Calculated properties

* ordered Mg₀.₂₅Cd₀.₂₅Zn₀.₅O (Amm2): GGA-PBEsol mean electron effective mass 0.17 electron masses
* ordered Mo₀.₅W₀.₅O₃ (P4mm): rSCAN calculated band gap 0.4 eV
* FeNi₃B₄(010) slab (Amm2), 7.1-Å-thick slab: GGA-PBE density of states within about 0.2 eV of the Fermi level 0.428 states/eV per atom, spin polarisation near the Fermi level -4.86 %, largest spin moment on one atom 1.892 μB
* ScGa₂AlO₆ (R3), N dopant on an O site (NO) (site 2 of 2), dopant: N, 8.33%: LDA net spin moment of the cell 1 μB, largest spin moment on one atom 0.695 μB
* WMo₂S₆ (Cm), two-dimensional crystal, 2-layer-thick film: HSE (remark: doubtful) ionization potential 5.8 eV
* Mg4Ta2Se9 (P-3c1), neutral Mg vacancy (site 1 of 2), 30-atom cell, from the pure elements: LAK (remark: doubtful: it includes the strain energy of another functional's geometry) formation energy 3.9 eV
* La₂GaAl₂As (Imm2): MACE-MPA-0 (machine-learned potential) formation energy -0.8 eV per atom
* Si2CGe (Pmn21), (100) surface, 8.4 Å film: GGA-PBEsol (remark: doubtful: it includes the strain energy of another functional's geometry) surface energy 0.8 J/m²
* PdSe2 (Pa-3), (111) surface, 3.6 Å film: GGA-PBEsol ionization potential 5.3 eV
* trirutile Li₂TiF₆(001) slab, 18.1-Å-thick slab: r²SCAN calculated band gap 5.1 eV
* zinc-blende Si₀.₅Ge₀.₅(110) slab, H-terminated 7.9 Å slab: GGA-PBE electron affinity 3.4 eV
* PtS₂, Al dopant on a Pt site (AlPt) in a sheet, dopant: Al, 25%: HSE calculated widest gap near the Fermi level 1.952 eV, calculated gap between filled and empty levels 0.000 eV, largest spin moment on one atom 0.107 μB
* ordered In₀.₂₅Ga₀.₅Al₀.₂₅As (Cm): GGA-PBE volume 25 Å³ per atom
* ordered WS₀.₅Se₁.₅ (P3m1), neutral Se vacancy defect (VSe) (site 2 of 3), 24 atoms per supercell: LDA calculated gap between filled and empty levels 0.199 eV
* MgSbSe₃ (R-3), two-dimensional crystal, 1L nanosheet: PET-MAD-S 1.6+D3(BJ) (machine-learned potential) formation energy -0.5 eV per atom
* PbNiI₄ (C2/m), two-dimensional crystal, 2-layer-thick film: rev-vdW-DF2 electron affinity 5.3 eV
* ordered Zr₀.₅Ti₀.₅O₂ (C2): GGA-PBEsol calculated smallest direct gap 2.829 eV [experiment: Zr0.5Ti0.5O2 (alloy, Pbcn): band gap = 3.65 eV (diffuse reflectance at room temperature)]
* Mg₂ZnO₃ (Immm), neutral interstitial Li atom (Liᵢ), 30-site supercell, all Δμ = 0 relative to the elemental phases: MACE-MPA-0+D3(BJ) (machine-learned potential) formation energy 1.9 eV
* Si₃CGe₂ (Cm), neutral Ge-on-Si antisite (GeSi) (next to 1 C), 30 atoms per supercell: GFN1-xTB (tight binding) density of states within about 0.4 eV of the Fermi level 0.071 states/eV per atom
* Pd₂InSb (Pmma): GGA-PBE density of states within about 0.2 eV of the Fermi level 0.364 states/eV per atom
* AsSbS3 (C2/m): r²SCAN+D3(BJ) lattice constant a 13.94 Å, lattice constant b 3.652 Å, lattice constant c 9.402 Å
* ordered Sc₀.₇₅In₀.₂₅N (R-3m), C dopant on a N site (CN) (next to 3 In and 3 Sc), substitution level 1/16: GGA-PBEsol calculated widest gap near the Fermi level 0.447 eV, calculated gap between filled and empty levels 0.000 eV
* Sn₃PtSe₈ (C2/m), two-dimensional crystal, 1L nanosheet: rev-vdW-DF2 ionization potential 5.9 eV
* wurtzite InN(11-20) slab, 7.1-Å-thick slab: GGA-PBEsol electron affinity 4.9 eV [experiment: InN (P63mc): electron affinity = 5.8 eV (approximate value)]
* vulcanite (CuTe) (Pmmn), sheet, 2 layers: PBE+D3(BJ) work function 4.3 eV
* VSnS₄, two-dimensional crystal: GGA-PBE net magnetic moment 0.1 μB per atom
* VN (F-43m), (110) surface, 10.8 Å film: GGA-PBEsol (remark: doubtful: it includes the strain energy of another functional's geometry) surface energy 1.7 J/m²
* 2H-WTe₂, two-dimensional crystal, 4-layer-thick film: HSE06@PBE (remark: doubtful: the step to a band edge, which was taken from another method's bands, may not hold here) ionization potential 4.7 eV
* ordered Hf₀.₅Zr₀.₅O₂(110) slab (I4₁/a), 5.4-Å-thick slab: GGA-PBEsol mean distance to the nearest neighbour 2.056 Å, distance between the film's outermost nuclei 4.620 Å, shortest distance between two atoms 1.954 Å
* In₂AlN₃(100) slab (Cmc2₁), 5.1-Å-thick slab: HSE06@PBE ionization potential 5.6 eV
* SnP(11-20) slab (P-3m1), 6.2-Å-thick slab: LDA work function 4.6 eV
* TiS₂ (P-3m1), two-dimensional crystal, 3-layer-thick film: LDA (remark: doubtful) density of states within about 0.2 eV of the Fermi level 0.176 states/eV per atom